Calculated properties

At the GGA-PBEsol level, orthorhombic Se2SnSr (Pmc2_1) (remark: without LO-TO splitting) shows a highest zone-center phonon frequency of 165 cm-1. At the r²SCAN+rVV10 level, orthorhombic Fe4Ni2PdPt (Cmmm) (remark: without LO-TO splitting) shows a highest zone-center phonon frequency of 272 cm-1. According to MACE-MPA-0 (machine-learned potential), CrRh5 (Cmmm) (remark: without LO-TO splitting) has a highest zone-center phonon frequency of 216 cm-1. At the SevenNet-0 (machine-learned potential) level, monoclinic AgFO2Se (P2_1/m) (remark: without LO-TO splitting) shows a highest zone-center phonon frequency of 785 cm-1. According to PET-OMat-S (machine-learned potential), IrRu4Ag3 (P3m1) (remark: without LO-TO splitting) has a highest zone-center phonon frequency of 263 cm-1. At the optPBE-vdW level, rhombohedral I2La2Sn (R-3m) (remark: without LO-TO splitting) shows a highest zone-center phonon frequency of 147 cm-1. According to PET-OMat-S (machine-learned potential), monoclinic CuGd2Zn2 (C2/m) (remark: without LO-TO splitting) has a highest zone-center phonon frequency of 191 cm-1. At the Stillinger-Weber (force field) level, tetragonal Cd5S4Te (I-4) (remark: without LO-TO splitting) shows a highest zone-center phonon frequency of 372 cm-1. At the PET-MAD-S 1.6 (machine-learned potential) level, tetragonal Cu2GeMgSe4 (I-42m) (remark: without LO-TO splitting) shows a highest zone-center phonon frequency of 285 cm-1. According to EAM (force field), tetragonal Pd2Ta3 (I4/mmm) (remark: without LO-TO splitting) has a highest zone-center phonon frequency of 160 cm-1. According to PET-OMat-S (machine-learned potential), monoclinic Fe2Ni3Pd2 (C2/m) (remark: without LO-TO splitting) has a highest zone-center phonon frequency of 263 cm-1. At the PET-OMAD-S (machine-learned potential) level, HgMg2S2Te (P3m1) (remark: without LO-TO splitting) shows a highest zone-center phonon frequency of 364 cm-1. At the rVV10 level, monoclinic C10H16N2O3Te4 (C2/c) (remark: without LO-TO splitting) shows a highest zone-center phonon frequency of 3155 cm-1. According to SevenNet-0+D3(BJ) (machine-learned potential), Sr2NiSeO6 (I4/m) (remark: not the ground state; without LO-TO splitting) has a highest zone-center phonon frequency of 726 cm-1. According to GGA-PBEsol, orthorhombic BiIn2Sr2 (Cmmm) (remark: without LO-TO splitting) has a highest zone-center phonon frequency of 171 cm-1. According to rev-vdW-DF2, Hf3SSe5 (P31m) (remark: without LO-TO splitting) has a highest zone-center phonon frequency of 287 cm-1. According to PET-MAD-S 1.6 (machine-learned potential), trigonal Au2Ca3Sb4Zn2 (P-3m1) (remark: without LO-TO splitting) has a highest zone-center phonon frequency of 185 cm-1. According to Stillinger-Weber (force field), rhombohedral CdTe7Zn6 (R3m) (remark: without LO-TO splitting) has a highest zone-center phonon frequency of 276 cm-1. At the rev-vdW-DF2 level, CdI2-type hafnium diselenide (remark: without LO-TO splitting) shows a highest zone-center phonon frequency of 215 cm-1. According to HSE, rhombohedral Au2NbSe (R-3m) (remark: without LO-TO splitting) has a highest zone-center phonon frequency of 168 cm-1. According to PET-OMat-S (machine-learned potential), Fe5Pb (P-3m1) (remark: without LO-TO splitting) has a highest zone-center phonon frequency of 244 cm-1. According to PET-MAD-S 1.6 (machine-learned potential), In5As2Sb3 (R3m) (remark: without LO-TO splitting) has a highest zone-center phonon frequency of 215 cm-1. At the optB88-vdW level, TaNi (Pm-3m) (remark: without LO-TO splitting) shows a highest zone-center phonon frequency of 124 cm-1. At the GGA-PBEsol level, monoclinic As4ReRh3 (Pm) (remark: without LO-TO splitting) shows a highest zone-center phonon frequency of 281 cm-1. At the EAM (force field) level, rhombohedral Cu2Pd3 (R-3m) (remark: without LO-TO splitting) shows a highest zone-center phonon frequency of 237 cm-1. According to r²SCAN, rhombohedral MgSe2Zn (R3m) (remark: without LO-TO splitting) has a highest zone-center phonon frequency of 329 cm-1. According to MACE-MPA-0 (machine-learned potential), tetragonal AsNi6Ti (P4/mmm) (remark: without LO-TO splitting) has a highest zone-center phonon frequency of 279 cm-1. At the GGA-PBEsol level, rhombohedral Bi2CaHfO6 (R3) (remark: without LO-TO splitting) shows a highest zone-center phonon frequency of 646 cm-1. At the GGA-PBEsol level, monoclinic cesium uranyl chloride (C2/m) (+1.5% biaxial strain in the (001) plane) (remark: without LO-TO splitting) shows a highest zone-center phonon frequency of 886 cm-1. Experimentally, unstrained Cs2UO2Cl4 (C2/m) has a highest zone-centre phonon of 922 cm⁻¹ (infrared spectroscopy). According to SevenNet-l3i5 (machine-learned potential), tetragonal Al2CoHf2Ir2Ni (P-4m2) (remark: doubtful: it relaxed to a cell whose proportions differ from the given one's by over 8%; without LO-TO splitting) has a highest zone-center phonon frequency of 261 cm-1. According to SevenNet-0 (machine-learned potential), cubic Bi4Se8Si (F-43m) (remark: without LO-TO splitting) has a highest zone-center phonon frequency of 326 cm-1. At the MACE-MPA-0 (machine-learned potential) level, Ta2MoMn (Fm-3m) (remark: without LO-TO splitting) shows a highest zone-center phonon frequency of 228 cm-1.